K3Na2AuO2Te (P-4m2, No. 115), under biaxial strain of +2% in the (001) plane, other dimensions fixed; r2SCAN+D4; mh* (harmonic average over directions) 1.644 m₀; E_strain 3.994 meV/atom; avg. in-plane stress (+ = tension) 1.145 GPa
WSe2 (P-6m2, No. 187), under biaxial strain of -1.5% in the (0001) plane; r2SCAN+D3(BJ); mh* (harmonic average over directions) 1.011 m₀; E_strain 7.330 meV/atom; avg. in-plane stress (+ = tension) -3.722 GPa [lab value: WSe2 (1H monolayer, P63/mmc): hole mass = 0.4 m_e (monolayer, doped, scanning SET compressibility)]